crystal  symmetry  case  method  remark  result  measured
NbCo2Ni intermetallic  P4/mmm  -  DFT-PBEsol  -  magnetic moment 0.19 μB per atom  -
RuC4O4  Ibam  -  r2SCAN+rVV10  -  calculated smallest direct gap 2.490 eV  -
HfGaSe  P4/nmm  -  DFT-r2SCAN  -  formation energy -0.96 eV per atom  -
TiV2 intermetallic  Cmmm  -  DFT-r2SCAN  -  density of states within about 0.2 eV of the Fermi level 1.358 states/eV per atom  -
Ni3In2Au  P6/mmm  -  DFT-PBEsol  without LO-TO splitting  highest zone-center phonon 247 cm⁻¹  -
ZnTe  F-43m  -1.6% uniaxial strain along [111]  DFT (LDA)  -  volume 27.5 Å³ per atom  unstrained ZnTe (F-43m): volume = 28.22 Å³/atom (diffraction)
Y3IrNi2 intermetallic  P4/mmm  -  MACE-MPA-0 (machine-learned potential)  -  volume 19.9 Å³ per atom  -
CrB-type VB  Cmcm  -  DFT-HSE06  -  formation energy -1.00 eV per atom  formation enthalpy = -0.71768 eV/atom (298 K)
CaGe4O9  C2  (010)-plane biaxial strain: +1%  DFT-r2SCAN  -  static dielectric constant 12.1  -
HfTi2Au intermetallic  P4/mmm  -  DFT-HSE06  -  elastic Debye temperature 318.7 K  -
Nb2Ta3 intermetallic  C2/m  -  DFT-r2SCAN  -  mean distance from the Ta site to its 8 nearest neighbours 2.868 Å  -
Cu3SbTe4  P-43m  -  DFT-r2SCAN  -  volume 27.9 Å³ per atom  -
WRuNi2 intermetallic  I-4m2  -  DFT-PBEsol  -  density of states within about 0.2 eV of the Fermi level 0.888 states/eV per atom; mean Fermi velocity 2.792 10⁵ m/s  -
Ga3BP4  P-4m2  -  DD-RSH-CAM  -  calculated band gap 1.46 eV  -
samarium thallium selenide SmTlSe2  R-3m  -  DFT-r2SCAN  -  density of states within about 0.2 eV of the Fermi level 0.622 states/eV per atom; mean Fermi velocity 1.369 10⁵ m/s; spin polarisation near the Fermi level 81.38 %; largest spin moment on one atom 5.284 μB  -
scandium platinum bismuth antimonide Sc4Pt4Bi3Sb  P-43m  -  SCAN  doubtful: it includes the strain energy of another functional's geometry  formation energy -1.25 eV per atom  -
InAl2 intermetallic  C2/m  -  rMS-RPBEl  -  volume 19.7 Å³ per atom  -
W4GeSi7  P4mm  -  r2SCAN+SOC  -  calculated band gap 0.00 eV  -
lead cadmium sulfide PbCd5S6  R3  -  DFT-PBEsol  -  volume 26.0 Å³ per atom  -
Cu2SiTe2S  Cm  -  PET-OMat-S (machine-learned potential)  -  volume 23.3 Å³ per atom  -
TiOsTe  F-43m  -  DFT-r2SCAN  -  shear modulus (Hill average) 68.31 GPa; Young's modulus (Hill average) 181.2 GPa; elastic constant C11 263.3 GPa; elastic constant C12 129.5 GPa; elastic constant C44 69.26 GPa  -
platinum silicide PtSi  P4/nmm  -  DFT-r2SCAN  -  density of states within about 0.2 eV of the Fermi level 0.128 states/eV per atom; shear modulus (Hill average) 86.95 GPa; Young's modulus (Hill average) 227.1 GPa; elastic constant C11 250.7 GPa; elastic constant C12 157.9 GPa; elastic constant C13 133.6 GPa  -
TiMoSiC3  P3m1  -  LAK  -  density of states within about 0.4 eV of the Fermi level 0.193 states/eV per atom  -
MgRh5 intermetallic  R32  (0001)-plane biaxial strain: +2.4%  mBEEF  -  volume 14.2 Å³ per atom  -
V2Mn3Al intermetallic  Cmmm  -  DFT-PBEsol  doubtful  magnetic moment 0.31 μB per atom  -
BaInGeH  P3m1  -  AFQMC  -  cohesive energy 3.229 eV/atom  -
titanium molybdenum carbide TiMoC  P31m  -  DFT-HSE06  -  calculated band gap 0.00 eV  -
AgCu2AsS4  Pmn21  -  DFT (LDA)  doubtful: the gap is so narrow that the bands may be crossed or inverted  calculated band gap 0.06 eV  -
Hf4N4AtBr3  Fmm2  -  PET-MAD-S 1.6+D3(BJ) (machine-learned potential)  -  volume 22.2 Å³ per atom  -
magnesium tin fluoride MgSnF6  R-3  -  QSGW  -  calculated band gap 11.96 eV  -
InAl2P2As  P3m1  (10-10)-plane biaxial strain: +3%  DFT-PBEsol  -  volume 23.7 Å³ per atom  -
NbVW intermetallic  I4mm  -  DFT-PBEsol  -  lowest optical phonon at the zone centre (negative if imaginary) 180.7 cm⁻¹  -